DFT results

NaNi2TeO6 in C2, element: Ni
functional: a learned potential, harmonic, on a structure that the potential relaxed and DFT didn't
frequency of the softest zone-centre optic mode with a machine-learning interatomic potential (negative when imaginary): 118 cm-1
highest Γ-point phonon frequency without LO-TO splitting (machine-learning potential): 689 cm-1
lowest vibrational wavenumber among modes that double the unit cell (machine-learned force field, negative when imaginary): 30 cm-1
largest imaginary phonon frequency from a machine-learning potential (given as negative, 0 if none): 0 cm-1
MLIP maximum phonon frequency: 704 cm-1
first moment of the normalised phonon DOS from a machine-learned potential: 385 cm-1

Cr3OsO8 in No. 47
functional: DFT-r2SCAN
average volume per atom: 9.9 Å^3/atom

Co11VO16 in R-3m
functional: r2SCAN+U
B0: 205 GPa

Heusler Co2FeSi
functional: DFT-PBE
average volume per atom: 11.1 Å^3/atom

YMnAs2 in P21/m
functional: DFT-r2SCAN
formation enthalpy: -0.99 eV atom⁻¹

AcPuO4 in No. 166
functional: DFT-r2SCAN
crystallographic density Dx: 10.17 g cm⁻³
ΔE vs. competing phases: -34 meV atom⁻¹
cohesive energy per atom: 6.43 eV atom⁻¹

rock-salt zirconium nitride
functional: DFT-r2SCAN
magnetization M: 0.00 μB per atom

strontium copper oxychloride in No. 139
functional: DFT-r2SCAN
crystallographic density Dx: 4.58 g cm⁻³
ΔE vs. competing phases: -21 meV atom⁻¹
cohesive energy per atom: 4.63 eV atom⁻¹

LaYCu2Te4 in No. 12
functional: HSEsol
calculated minimum direct band gap: 0.54 eV
crystallographic density Dx: 6.50 g cm⁻³

CsCrS2 in No. 2
functional: DFT-r2SCAN
crystallographic density Dx: 3.35 g cm⁻³
cohesive energy per atom: 3.67 eV atom⁻¹

Ni7O8 in No. 225, double counting: fixed, kelvin: 600
functional: PBEsol+DMFT at 600 K with no U on the anions and a fixed double counting, paramagnetic
DMFT bandgap Eg in the PM phase: 0.3 eV
maximum persistent local magnetic moment along one axis in the paramagnetic state (DMFT): 1.6 μ_B
maximum instantaneous local moment along a single axis (DMFT): 1.67 μ_B

WN2 in P-6m2
functional: DFT-r2SCAN
average volume per atom: 9.5 Å^3/atom
observed: WN2 (R-3m): volume 13.18 Å³/atom (diffraction)

lead sulfide in No. 194
functional: DFT-PBE
average volume per atom: 33.0 Å^3/atom
observed: PbS (Fm-3m): volume 26.06 Å³/atom (250 K, diffraction)

Sr3LaP3 in No. 221
functional: DFT-r2SCAN
formation enthalpy: -1.26 eV atom⁻¹

Li2Ho3F11 in No. 1
functional: DFT-r2SCAN
crystallographic density Dx: 5.79 g cm⁻³
ΔE vs. competing phases: 88 meV atom⁻¹

β-beryllium oxide
functional: DD-r2SCANH
calculated band gap: 11.30 eV
observed: BeO (wurtzite, P63mc): band gap 10.6 eV